DFT results

Crystal	Space group	System	observed	Theory	Result
strontium aluminum niobate	Fm-3m	-	-	DFT (LDA)	average volume per atom 11.3 A^3/atom
Zn4GaGe	Pmmm	-	-	SG4	formation energy 0.07 eV per atom
CdMg2S3	I-4m2	-	-	DFT-PBEsol	density 3.061 g cm⁻³; mean nearest-neighbor separation 2.458 Å; a-axis length 4.050 Å; c 17.02 Å; mean distance d_avg of the 4 nearest atoms from the Mg site 2.448 Å
zircon-type scandium vanadate	I41/amd	at a pressure of 2 GPa	ScVO4 (I41/amd) at ambient pressure: optical gap = 3.49 eV (77 K, lowest band of the luminescence excitation spectrum)	DFT-HSE06	calculated minimum direct band gap 4.267 eV
Zr3AgZn2	P4/mmm	-1.6% biaxial strain in the (001) plane	-	DFT-PBEsol	mean density of states in a window of roughly ±0.2 eV centred on E_F 0.676 states/eV per atom; strain-induced change in total energy -0.534 meV/atom; mean biaxial stress (tension positive) 0.721 GPa
CaRh3Sn2	P6mm	-	-	DFT-r2SCAN	a-axis length 5.791 Å; c 4.116 Å; density 8.143 g cm⁻³; mean nearest-neighbor separation 2.705 Å
CoPdSn4	P4/mmm	-	-	DFT-HSE06	calculated band gap 0.00 eV
ordered Hf1.5Ti0.5CN	P4mm	-	-	HSE12s	mean density of states in a window of roughly ±0.2 eV centred on E_F 0.188 states/eV per atom